Computed values

At the HSE level, a neutral N vacancy (site 3 of 5) in Zr5V2C2N5 [P1] (28-atom cell) (remark: doubtful: the cells may differ in a second way, such as a distortion that only some of them made, so their differences needn't come from the stated change) shows a N(E) within ~0.4 eV of EF of 0.261 states/eV per atom.
According to HISS, Ag substituting for Au (site 2 of 3) in YPd4Au3 [Pmma] (1 in 12) has a N(E) within ~0.4 eV of EF of 0.227 states/eV per atom.
At the HSE level, trigonal Sc3Pt2Sn3 [P31m] shows a N(E) within ~0.4 eV of EF of 0.354 states/eV per atom.
At the r²SCAN-L level, Fr2CuF6 [Fm-3m] shows a N(E) within ~0.4 eV of EF of 0.317 states/eV per atom, a near-EF spin polarization of 96.95 % and a maximum local spin moment of 0.511 μB.
At the DFT-LDA level, a neutral vacancy on the Ru sublattice (site 1 of 2) in orthorhombic Ca2Ru2O7 [Imma] (cell size N_atoms = 44) shows a N(E) within ~0.4 eV of EF of 0.626 states/eV per atom, a near-EF spin polarization of 10.30 %, a net spin magnetization integrated over the cell of 4.536 μB and a maximum local spin moment of 1.300 μB.
At the HSE level, a neutral Cu-on-U antisite defect in tetragonal UCu2Si2 [P4/nmm] (cell size N_atoms = 30) shows a N(E) within ~0.4 eV of EF of 0.274 states/eV per atom, a near-EF spin polarization of 5.55 %, a net spin magnetization integrated over the cell of 10.84 μB and a maximum local spin moment of 2.000 μB.
According to rev-vdW-DF2, a neutral In interstitial in Sr2Ag3InGa4 [P-4m2] (30-atom cell) has a N(E) within ~0.4 eV of EF of 0.393 states/eV per atom.
According to DFT-LDA, hexagonal Zr5CoSb3 [P63/mcm] has a N(E) within ~0.4 eV of EF of 0.734 states/eV per atom.
According to HSE, Co at the Cr position (next to 8 Cr) in cubic V3Cr5 [Im-3m] (on 1 of 20 sublattice sites) has a N(E) within ~0.4 eV of EF of 0.499 states/eV per atom.
At the r²SCAN level, In at the Pd position in tetragonal PdCuZn2 [P4/mmm] (on 1 of 8 sublattice sites) shows a N(E) within ~0.4 eV of EF of 0.286 states/eV per atom.
At the r²SCAN level, a neutral B interstitial in orthorhombic Nb4Ir3Rh [Pmmm] (cell size N_atoms = 32) shows a N(E) within ~0.4 eV of EF of 0.707 states/eV per atom.
According to GFN1-xTB (tight binding), Al at the Ge position (site 3 of 7) in monoclinic Ge7C [Pm] (on 1 of 28 sublattice sites) has a N(E) within ~0.4 eV of EF of 0.296 states/eV per atom.
According to SOGGA11, Mo substituting for Ni in NiSi2 [Fm-3m] (1 in 16) (remark: doubtful) has a N(E) within ~0.4 eV of EF of 0.350 states/eV per atom.
At the SCAN level, WVO4 [P-421m] shows a N(E) within ~0.4 eV of EF of 0.387 states/eV per atom.
According to LDA+U, VMoO5 [P4/n] has a N(E) within ~0.4 eV of EF of 0.008 states/eV per atom and a maximum local spin moment of 0.945 μB. In experiments on it, the ordered moment is 0.41 μB (for V, 2 K, neutron powder diffraction).
According to r²SCAN, Si at the Au position in β-Ti3Au [Pm-3n] (on 1 of 8 sublattice sites) has a N(E) within ~0.4 eV of EF of 0.973 states/eV per atom.